Computed values

Cu-site Te in Cu2CdSiSe4 (Pmn21, #31) (1 out of 8) was studied in hybrid DFT (HSE06), where its lattice constant a equals 8.170 Å, its lattice constant b equals 6.904 Å, its lattice constant c equals 6.687 Å and its change in volume per atom equals 3.507 %.
A neutral missing Br atom in Cs2ZrCl4Br2 (C2/m, #12) (36-site supercell) was studied in DD-r2SCANH, where its calculated widest gap near the Fermi level equals 3.642 eV, its calculated gap between filled and empty levels equals 2.378 eV, its net spin moment of the cell equals 1 μB and its largest spin moment on one atom equals 0.614 μB.
Within DFT (r2SCAN), the (010) face of La3Ga3Ge (Imm2, #44) (4.4 Å thick layer) is found to have a surface energy of 1.17 J/m2.
The (11-20) surface of KZnP (P-6m2) (12.1 Å film) was studied in DFT (r2SCAN), where its ionization energy equals 3.76 eV.
Within r2SCAN-L, Au2Ag7 (P-62m, #189) is found to have a calculated band gap of 0.00 eV.
A freestanding sheet of Ag2MoBr6 (R-3, #148) (number of layers: 1) was studied in r2SCAN+rVV10, where its net magnetic moment equals 0.22 μB/atom.
Within DFT-PBEsol, the (100) face of FePt4Ni3 (I4/mmm, #139) (9.5 Å thick layer) is found to have a surface energy of 2.47 J/m2.
Within rev-vdW-DF2, Hf2PtS2Se4 (Cm, #8) is found to have a formation energy of -1.07 eV/atom.
orthorhombic silver aluminate was studied in DFT-PBEsol, where its lattice constant a equals 5.350 Å, its lattice constant b equals 6.896 Å and its lattice constant c equals 5.447 Å. As measured, it has a = 5.431, b = 6.98, c = 5.375 Å (diffraction, on the paper's own axes).
Pt-site Au (8-fold site) in LaPt4Ga6 (P-6m2, #187) (1 out of 12) was studied in HISS, where its density of states within about 0.4 eV of the Fermi level equals 0.285 states/eV per atom.
Within DFT-PBEsol, neutral antisite Ti on the W sublattice in TiNbWAl (F-43m, #216) (32-site supercell) is found to have a density of states within about 0.4 eV of the Fermi level of 0.727 states/eV per atom.
Within DFT-PBEsol, the (110) face of Ta2Mo3 (P4/mmm, #123) (9.0 Å thick layer) is found to have a surface energy of 3.02 J/m2.
A freestanding sheet of InGa2Te3 (C2/m, #12) (2-layer-thick film) was studied in HSE06+D3, where its calculated smallest direct gap equals 1.979 eV.
Within hybrid DFT (HSE06), a neutral Fe vacancy in Na3FeF6 (P21/c) (40-atom cell, from the pure elements) (remark: doubtful: it includes the strain energy of another functional's geometry) is found to have a formation energy of 14.64 eV.
CuAu5Ag2In6Sn2 (Fmm2, #42) was studied in DFT (r2SCAN), where its mean distance from Cu to its 9 nearest neighbours equals 2.858 Å.
Within optB88-vdW, Ti8C5 (R-3m) is found to have a density of states within about 0.4 eV of the Fermi level of 0.535 states/eV per atom.
Within DFT (r2SCAN), the (101) face of silver cadmium iodide (I-42m, #121) (17.0 Å thick layer) is found to have an electron affinity of 3.79 eV.
Sn2TiO4 (P42/mbc, #135) was studied in HISS, where its calculated widest gap near the Fermi level equals 2.287 eV and its calculated gap between filled and empty levels equals 2.287 eV. Experimentally, Sn2TiO4 (P42/mbc) has a band gap of 1.5 eV (powder, surface photovoltage spectroscopy).
A neutral missing Hf atom (site 3 of 3) in Hf6C5 (R-3m, #166) (33-atom supercell, C-rich conditions) was studied in DFT-PBEsol, where its formation energy equals 3.85 eV.
A film, in (110) orientation, of TaPt5 (thickness ≈ 14 Å, indexed as {311} in the underlying cubic cell, Rh substituted for the outermost Pt) was studied in HISS, where its work function equals 4.89 eV.
The (001) face of MoSn2O6 (P42/mnm, #136) (9.7 Å thick layer) was studied in hybrid DFT (HSE06), where its calculated band gap equals 2.55 eV.
Within optB88-vdW, neutral antisite As on the P sublattice in In4P2AsSb (P-4m2, #115) (32-atom supercell, elemental reference states) (remark: doubtful: it includes the strain energy of another functional's geometry) is found to have a formation energy of 0.04 eV.
Within OFR2, Pd2AuZn3 (P4/mmm, #123) (remark: doubtful: it includes the strain energy of another functional's geometry) is found to have a formation energy of -0.43 eV/atom.
Within r2SCAN+SOC, C-site Si (site 2 of 2) in HfNb2Ti3C6 (C2/m, #12) (1 out of 18) is found to have a density of states within about 0.4 eV of the Fermi level of 0.276 states/eV per atom.
Within DFT-PBEsol, the (101) face of Nb5AlSn2 (I4/mcm, #140) (11.6 Å thick layer) is found to have a density of states within about 0.2 eV of the Fermi level of 0.753 states/eV per atom.
Neutral antisite vanadium on the Cu sublattice in A-site-ordered perovskite AgCu3V4O12 (40-atom supercell, elemental reference states) was studied in hybrid DFT (HSE06) (remark: doubtful: it includes the strain energy of another functional's geometry), where its formation energy equals -10.41 eV.
stannite-type copper cobalt tin selenide was studied in SCAN+rVV10, where its largest spin moment on one atom equals 2.325 μB.
Within hybrid DFT (HSE06), the (010) surface of AgCuNiSn (Ama2) (4.5 Å film) is found to have a work function of 4.52 eV.
The (10-10) face of Co2Ga2Ge (P-3m1, #164) (10.2 Å thick layer) was studied in DFT (r2SCAN), where its work function equals 4.64 eV.
Within hybrid DFT (HSE06), monoclinic La2MnNiO6 is found to have a lattice constant a of 5.484 Å, a lattice constant b of 5.466 Å, a lattice constant c of 9.459 Å, a density of 6.990 g/cm³, a mean distance to the nearest neighbour of 2.011 Å and a β of the conventional cell of 125.2 °. In experiments on it, a = 5.464, b = 5.512 Å (powder X-ray diffraction, on the paper's own axes).
Within DFT (LDA), Mg2Zn4GeO8 (I4/mmm, #139) (remark: doubtful: it includes the strain energy of another functional's geometry) is found to have an energy of mixing from Mg6GeO8 and Zn6GeO8 in the Fm-3m structure of -6.447 meV/atom.
Within HSE12s, Ti7VMo4Co4 (Immm) (close pair) (remark: doubtful: it includes the strain energy of another functional's geometry) is found to have an interaction energy of the pair (negative for attraction) of 0.060 eV.